Computed values

Ni$_2$SiO$_4$ spinel, neutral oxygen vacancy defect, O-rich
functional: r²SCAN+U
defect formation enthalpy ΔH$_f$: 5.8 eV

Ta$_3$Bi$_7$O$_{18}$ (No. 12), (20-1)-oriented surface
functional: r²SCAN
surface energy per unit area: 0.7 J/m²

CrTe$_8$Se$_7$O$_{32}$ (No. 1)
functional: HSE06
calculated bandgap energy: 3.4 eV

AlGeTe (No. 166), neutral tellurium vacancy defect, Te-rich
functional: r²SCAN+rVV10
defect formation enthalpy ΔH$_f$: 3.2 eV

L21 MnCo$_2$Si
functional: r²SCAN
E$_{form}$: -0.5 eV/atom
experiment: formation enthalpy -169 kJ/mol, or -0.439 eV per atom (at 298 K, by direct synthesis calorimetry)

SrB$_2$ (No. 191)
functional: r²SCAN
volume per atom: 14 Å3/atom

HfGeTe$_3$ (No. 62)
functional: r²SCAN+rVV10
modulus of rigidity: 14 GPa
Young's modulus E: 36 GPa

SnB4O7 (Pmn21)
functional: r²SCAN
particle flatness (Wulff model): 1.123
dominant facet family's share of the equilibrium crystal shape (ECS) area: 36 %
surface energy weighted by Wulff facet area fractions: 0.66 J/m²
formation energy at a particle size of 5 nm: -2.319 eV/atom

ZnKSb (No. 194), (0001)-oriented surface
functional: r²SCAN
surface energy per unit area: 0.4 J/m²

Ni$_2$CaF$_6$ (No. 60), (211)-oriented surface
functional: r²SCAN
surface energy per unit area: 0.7 J/m²

Ni$_5$Ge (No. 67)
functional: r²SCAN
theoretical density: 9.32 g/cm^3
E$_{hull}$ (compound itself excluded from the hull): 41 meV/atom
crystal binding energy relative to isolated atoms: 4.65 eV/atom
DOS(E$_F$): 0.95 per eV per atom

Rb2Mn3S4 (Ibam)
functional: r²SCAN+rVV10
modulus of rigidity: 19 GPa
Young's modulus E: 47 GPa